{"compound": "CNNbTi", "space_group": "R3m", "method": "PET-OMat-S (machine-learned potential)", "lowest zone-center optical phonon frequency (negative if imaginary) [cm^-1]": 156.2}
{"compound": "La2YAlO6", "space_group": "R-3", "method": "r²SCAN", "enthalpy of formation [eV/atom]": -3.68}
{"compound": "L12 Co3Ta", "space_group": "Pm-3m", "method": "r²SCAN", "mean atomic volume [Å³/atom]": 11.7, "measured": "volume 12.36 Å³/atom (diffraction)"}
{"compound": "LaAlCO", "space_group": "R-3m", "method": "GGA-PBEsol", "computed energy gap [eV]": 0.34}
{"compound": "F6HfInNa", "space_group": "P312", "method": "GGA-PBEsol", "enthalpy of formation [eV/atom]": -3.07}
{"compound": "La2MgO6Ti", "space_group": "R-3", "method": "SOGGA", "remark": "without LO-TO splitting", "highest-frequency Γ mode without LO–TO splitting [cm^-1]": 724, "measured": "La2MgO6Ti (P21/c): highest zone-centre phonon 722.2 cm⁻¹ (powder, Raman)"}
{"compound": "Au2PtTi", "space_group": "Cmcm", "method": "SOGGA11", "N(E) within ~0.2 eV of EF [states/eV per atom]": 0.770}
{"compound": "ordered Mg0.5Cd0.5SnPAs", "space_group": "P1", "method": "r²SCAN", "remark": "without LO-TO splitting", "highest-frequency Γ mode without LO–TO splitting [cm^-1]": 353}
{"compound": "AgHfZr", "space_group": "P4/nmm", "method": "r²SCAN", "enthalpy of formation [eV/atom]": -0.03}
{"compound": "LiSe2Zr", "space_group": "P-3m1", "method": "HSE", "N(E) within ~0.2 eV of EF [states/eV per atom]": 0.351, "mean Fermi velocity ⟨vF⟩ [10⁵ m/s]": 5.966}
{"compound": "BiCo2SbZr2", "space_group": "P-4m2", "system": "1 + 1 superlattice", "method": "vdW-DF2", "mean atomic volume [Å³/atom]": 21.0}
{"compound": "Al2C4TiW5", "space_group": "P3m1", "method": "r²SCAN", "N(E) within ~0.4 eV of EF [states/eV per atom]": 0.577}
{"compound": "As2Cu2Ti", "space_group": "P-3m1", "method": "GGA-PBEsol", "C33 [GPa]": 180.8, "C44 [GPa]": 51.61, "νH": 0.331, "polycrystalline longitudinal sound velocity [km/s]": 5.198, "vt (polycrystal) [km/s]": 2.614, "Debye temperature from elastic constants [K]": 349.6}
{"compound": "BaO6TiW", "space_group": "P312", "method": "r²SCAN+rVV10", "enthalpy of formation [eV/atom]": -3.03}
{"compound": "ordered Cs1.5Rb0.5N3Br", "space_group": "P4", "method": "SCAN+rVV10", "effective mass of electrons [m₀]": 0.72}
{"compound": "LaLuCu2O4", "space_group": "P-3m1", "method": "HSE", "mass per unit volume [g/cm³]": 6.360, "average distance from each atom to its closest neighbor [Å]": 1.952, "lattice parameter a [Å]": 3.649, "c lattice constant [Å]": 11.43, "average nearest-neighbor distance at the 6-coordinate Lu site [Å]": 2.311}
{"compound": "ordered YP0.75Sb0.25", "space_group": "Cmmm", "method": "GGA-PBEsol", "remark": "without LO-TO splitting", "highest-frequency Γ mode without LO–TO splitting [cm^-1]": 296}
{"compound": "Ca2PdRh3", "space_group": "R-3m", "method": "vdW-DF-cx", "remark": "doubtful: it includes the strain energy of another functional's geometry", "enthalpy of formation [eV/atom]": -0.45}
{"compound": "Au4Ba2GaIn2Zn", "space_group": "C222", "method": "HSE", "N(E) within ~0.2 eV of EF [states/eV per atom]": 0.485}
{"compound": "KLi2P", "space_group": "R3m", "method": "BLYP", "effective mass of electrons [m₀]": 0.23}
{"compound": "Ge2NiPd2Ru", "space_group": "P-4m2", "system": "+1% uniaxial strain along [001]", "method": "HISS", "computed energy gap [eV]": 0.00}
{"compound": "B2CdO6Pb", "space_group": "R-3", "system": "+2.4% biaxial strain in the (10-10) plane", "method": "r²SCAN", "strain energy [meV per atom]": 7.812, "mean biaxial stress (tension positive) [GPa]": 4.502}
{"compound": "Cd2In3AlO8", "space_group": "R-3m", "method": "GGA-PBEsol", "effective mass of electrons [m₀]": 0.19}
{"compound": "Ag2EuZn2", "space_group": "I4/mmm", "system": "on the lattice of CaAg2Zn2", "method": "GGA-PBEsol", "computed energy gap [eV]": 0.00}
{"compound": "Pt3Ta", "space_group": "P4/mmm", "method": "GGA-PBEsol", "lowest zone-center optical phonon frequency (negative if imaginary) [cm^-1]": 81.39, "basal-plane ρe-ph at 300 K [μΩ·cm]": 7.973, "phonon-induced electrical resistivity in the c direction at 300 K [μΩ·cm]": 26.99, "EPC constant λ": 0.440, "conduction-electron mean free path at 300 K [nm]": 7.211}
{"compound": "CdI6RhTl", "space_group": "P312", "method": "PET-MAD-S 1.6 (machine-learned potential)", "remark": "without LO-TO splitting", "highest-frequency Γ mode without LO–TO splitting [cm^-1]": 192}
{"compound": "Cu3AgCl4", "space_group": "I-42m", "system": "-1.6% biaxial strain in the (001) plane", "method": "evGW@r²SCAN", "computed energy gap [eV]": 2.18}
{"compound": "rhombohedral AlBiO3", "method": "GGA-PBEsol", "εs": 54.0, "measured": "static permittivity 94.2 (rhombohedral, ceramic, 298 K)"}
{"compound": "hcp Ru", "method": "r²SCAN", "C13 [GPa]": 191.3, "C33 [GPa]": 683.1, "C44 [GPa]": 197.0, "νH": 0.248, "polycrystalline longitudinal sound velocity [km/s]": 7.050, "vt (polycrystal) [km/s]": 4.078, "measured": "C13 167.9 GPa (hcp, single crystal, 173 K), C33 624.2 GPa (hcp, single crystal, 298 K, adiabatic), C44 182.2 GPa (single crystal, 295 K, picosecond acoustics), Poisson's ratio 0.25 (hcp), longitudinal speed of sound 6530 m/s, transverse speed of sound 3668 m/s (polycrystal, 293 K)"}
{"compound": "Mg2Mn3STe4", "space_group": "R3m", "method": "r²SCANh", "remark": "not the ground state", "computed energy gap [eV]": 1.44}
{"compound": "ordered Mg0.5Cd0.25Zn0.25Se", "space_group": "Cm", "method": "EV93", "directional harmonic mean hole mass ⟨1/mh*⟩⁻¹ [m₀]": 0.506}
{"compound": "BaCaFeO5Sr", "space_group": "Imm2", "method": "PET-OMat-S (machine-learned potential)", "vt (polycrystal) [km/s]": 2.941, "Debye temperature from elastic constants [K]": 399.6}